According to DFT (PBE), ordered NiGe0.25Si0.75 (Pm) has a mean atomic volume of 12.6 Å³/atom. At the DFT (PBEsol) level, Mg3Zn2S3Se2 (R3m) shows a mean atomic volume of 22.5 Å³/atom. At the PET-OMat-S+D3(BJ) (machine-learned potential) level, Mg6ZnS7 (R-3m) (-2.25% biaxial strain in the (0001) plane) shows a mean atomic volume of 16.4 Å³/atom. According to DFT (PBE), Mn3S4 (Fd-3m) ((111) in-plane biaxial strain of +2.4%) has a mean atomic volume of 18.3 Å³/atom. At the PBE+D3(BJ) level, orthorhombic BaI2 (Pnma) shows a mean atomic volume of 41.3 Å³/atom. Experimentally, it has a volume of 42.18 Å³/atom (diffraction). At the WC level, L12 Fe3Ga (uniaxially strained by -2.4% along [001]) shows a mean atomic volume of 11.8 Å³/atom. Experiment gives unstrained Fe3Ga (Pm-3m) a volume of 12.67 Å³/atom (diffraction). At the DFT (PBE) level, Fe2Co2N (P4/mmm) (external pressure of 5 GPa) shows a mean atomic volume of 10.3 Å³/atom. At the MACE-MPA-0 (machine-learned potential) level, beta-quartz GeO2 (P6222) shows a mean atomic volume of 16.8 Å³/atom. Experiment gives GeO2 (P42/mnm) a volume of 9.20 Å³/atom (diffraction). According to DFT (PBEsol), CaHoPd2 (Fm-3m) (remark: not the ground state) has a mean atomic volume of 20.7 Å³/atom. According to PBE+D3(BJ), MoSSe (P-6m2) (uniaxially strained by -1% along [11-20]) has a mean atomic volume of 18.3 Å³/atom. At the DFT (PBEsol) level, InScO3 (R3c) shows a mean atomic volume of 12.2 Å³/atom. According to DFT (PBE), Sc2AlN3 (C2/m) has a mean atomic volume of 10.6 Å³/atom. At the MACE-MPA-0 (machine-learned potential) level, ordered Cd0.6Zn0.4O (R-3m) shows a mean atomic volume of 12.2 Å³/atom. At the PBE+D3(BJ) level, 1T-HfS2 (uniaxially strained by +2% along [11-20]) shows a mean atomic volume of 21.8 Å³/atom. According to PET-OMat-S (machine-learned potential), hcp Zn (remark: doubtful: it relaxed to a cell whose proportions differ from the given one's by over 8%) has a mean atomic volume of 15.1 Å³/atom. As measured, it has a volume of 15.21 Å³/atom (diffraction). According to SevenNet-l3i5 (machine-learned potential), PbSn4Se5 (I4/mmm) has a mean atomic volume of 28.3 Å³/atom. According to GFN1-xTB (tight binding), 2H-WS2 (uniaxially strained by -2.25% along [11-20]) (remark: doubtful: it relaxed to a cell whose proportions differ from the given one's by over 8%) has a mean atomic volume of 16.8 Å³/atom. Measurements on unstrained WS2 (P63/mmc) find a volume of 17.68 Å³/atom (diffraction). At the DFT-LDA level, AuCu2Cl3 (P3m1) shows a mean atomic volume of 18.7 Å³/atom. At the DFT (PBE) level, Ba2ZrTiO6 (P4/mmm) (started as P4/mmm) shows a mean atomic volume of 14.1 Å³/atom. According to PBE+D3(BJ), LaSi2 (P4_132) has a mean atomic volume of 21.4 Å³/atom. According to PET-OMAD-S (machine-learned potential), ordered Sn0.5Ge0.25Si0.25 (R3m) (external pressure of 1 GPa) has a mean atomic volume of 27.2 Å³/atom. According to DFT (PBEsol), Zn2SSe (Pmn21) (+1.6% biaxial strain in the (010) plane) has a mean atomic volume of 21.1 Å³/atom. According to DFT (PBEsol), Ag3Sb (P-6m2) ((0001) in-plane biaxial strain of -2%) has a mean atomic volume of 18.8 Å³/atom. Experimentally, unstrained Ag3Sb (Pmm2) has a volume of 18.69 Å³/atom (diffraction). According to PET-MAD-S 1.6+D3(BJ) (machine-learned potential), Mg6ZnO7 (R-3m) ((0001) in-plane biaxial strain of +1.2%) has a mean atomic volume of 9.4 Å³/atom. According to DFT (PBEsol), ScCu2GaO4 (P-31m) has a mean atomic volume of 11.7 Å³/atom. At the DFT (PBE) level, CsTiBr3 (P63/mmc) (+1% uniaxial strain along [1-100]) shows a mean atomic volume of 33.4 Å³/atom. Experiment gives unstrained CsTiBr3 (P63/mmc) a volume of 32.27 Å³/atom (diffraction). According to DFT (PBE), Li2MnCl4 (Fmmm) has a mean atomic volume of 19.8 Å³/atom. According to rigid-ion Morse (force field), ordered Ge0.25Si0.75O2 (Fmm2) has a mean atomic volume of 18.6 Å³/atom. According to DFT (PBE), ordered W0.5Mo0.5 (Cmmm) ((010) in-plane biaxial strain of -1%) has a mean atomic volume of 15.8 Å³/atom. At the DFT-LDA level, PbGeCl2I2 (R-3m) shows a mean atomic volume of 29.8 Å³/atom. At the PET-OMat-S (machine-learned potential) level, ordered InSb0.625As0.375 (Pm) shows a mean atomic volume of 33.8 Å³/atom. According to DFT (PBEsol), MgZn3S3Te (P3m1) (uniaxially strained by -1.5% along [11-20]) has a mean atomic volume of 22.0 Å³/atom.